{"formula": "PbCa3O4", "sg": "Pm-3m", "xc": "SevenNet-l3i5 (machine-learned potential)", "Voigt–Reuss–Hill shear modulus [GPa]": 53.12, "E_VRH [GPa]": 134.0, "elastic stiffness constant C11 [GPa]": 172.6, "elastic stiffness constant C12 [GPa]": 54.04, "elastic stiffness constant C44 [GPa]": 49.36, "νH": 0.261}
{"formula": "Zr2V3Cu", "sg": "R-3m", "xc": "PET-OMat-S (machine-learned potential)", "Voigt–Reuss–Hill shear modulus [GPa]": 37.24, "E_VRH [GPa]": 101.7, "elastic stiffness constant C11 [GPa]": 166.2, "elastic stiffness constant C12 [GPa]": 118.3, "elastic stiffness constant C13 [GPa]": 83.66, "elastic stiffness constant C33 [GPa]": 229.2}
{"formula": "La2Ir4Si4ON", "sg": "P4/mmm", "xc": "MACE-MPA-0 (machine-learned potential)", "Voigt–Reuss–Hill shear modulus [GPa]": 70.41, "E_VRH [GPa]": 186.5, "elastic stiffness constant C11 [GPa]": 254.5, "elastic stiffness constant C12 [GPa]": 126.5, "elastic stiffness constant C13 [GPa]": 134.3, "elastic stiffness constant C33 [GPa]": 300.0}
{"formula": "SnGaBO4", "sg": "Pnma", "xc": "MACE-MPA-0 (machine-learned potential)", "Voigt–Reuss–Hill shear modulus [GPa]": 38.71, "E_VRH [GPa]": 98.18, "νH": 0.268, "polycrystalline longitudinal sound velocity [km/s]": 4.978, "isotropic aggregate VS [km/s]": 2.803, "Debye temperature (elastic) [K]": 398.2}
{"formula": "InGa6N7", "sg": "R3m", "xc": "MACE-MPA-0 (machine-learned potential)", "Voigt–Reuss–Hill shear modulus [GPa]": 87.53, "E_VRH [GPa]": 219.4, "elastic stiffness constant C11 [GPa]": 299.8, "elastic stiffness constant C12 [GPa]": 87.67, "elastic stiffness constant C13 [GPa]": 59.09, "elastic stiffness constant C33 [GPa]": 321.8}
{"formula": "MgPb3SnTe5", "sg": "R3m", "xc": "MACE-MPA-0 (machine-learned potential)", "Voigt–Reuss–Hill shear modulus [GPa]": 20.42, "E_VRH [GPa]": 52.20, "elastic stiffness constant C11 [GPa]": 62.47, "elastic stiffness constant C12 [GPa]": 23.59, "elastic stiffness constant C13 [GPa]": 29.99, "elastic stiffness constant C33 [GPa]": 61.43}
{"formula": "ZrSe2 (zirconium(IV) selenide)", "sg": "R-3m", "case": "on the lattice of SnSe2", "xc": "vdW-DF2", "Voigt–Reuss–Hill shear modulus [GPa]": 12.64, "E_VRH [GPa]": 31.76, "elastic stiffness constant C11 [GPa]": 78.41, "elastic stiffness constant C12 [GPa]": 13.29, "elastic stiffness constant C13 [GPa]": 5.98}
{"formula": "CuCo2Ni", "sg": "I-4m2", "xc": "EAM (force field)", "Voigt–Reuss–Hill shear modulus [GPa]": 68.64, "E_VRH [GPa]": 181.0, "elastic stiffness constant C11 [GPa]": 214.8, "elastic stiffness constant C12 [GPa]": 142.3, "elastic stiffness constant C13 [GPa]": 142.6, "elastic stiffness constant C33 [GPa]": 214.1}
{"formula": "W3Ru3AgAl", "sg": "Pmm2", "xc": "PET-MAD-S 1.6 (machine-learned potential)", "remark": "doubtful: the cell is unstable against strain in DFT", "Voigt–Reuss–Hill shear modulus [GPa]": 86.88, "E_VRH [GPa]": 229.9, "νH": 0.323, "polycrystalline longitudinal sound velocity [km/s]": 4.927, "isotropic aggregate VS [km/s]": 2.518, "Debye temperature (elastic) [K]": 340.6}
{"formula": "Hf2RhNi3Al2", "sg": "P3m1", "xc": "MACE-MPA-0 (machine-learned potential)", "Voigt–Reuss–Hill shear modulus [GPa]": 62.79, "E_VRH [GPa]": 166.8, "elastic stiffness constant C11 [GPa]": 244.3, "elastic stiffness constant C12 [GPa]": 114.1, "elastic stiffness constant C13 [GPa]": 114.1, "elastic stiffness constant C33 [GPa]": 284.7}
{"formula": "NbWRh6", "sg": "P-3m1", "xc": "PET-OMat-S (machine-learned potential)", "Voigt–Reuss–Hill shear modulus [GPa]": 123.0, "E_VRH [GPa]": 318.2, "elastic stiffness constant C11 [GPa]": 431.5, "elastic stiffness constant C12 [GPa]": 153.8, "elastic stiffness constant C13 [GPa]": 166.6, "elastic stiffness constant C33 [GPa]": 477.2}
{"formula": "9R-ZnS", "sg": "R3m", "xc": "Stillinger-Weber (force field)", "Voigt–Reuss–Hill shear modulus [GPa]": 22.21, "E_VRH [GPa]": 60.97, "elastic stiffness constant C11 [GPa]": 111.0, "elastic stiffness constant C12 [GPa]": 64.94, "elastic stiffness constant C13 [GPa]": 63.15, "elastic stiffness constant C33 [GPa]": 111.4, "experiment": "ZnS (F-43m): shear modulus = 31.5 GPa (295 K, Voigt-Reuss-Hill average of measured elastic constants); ZnS (phase not stated): Young's modulus = 74.5 GPa"}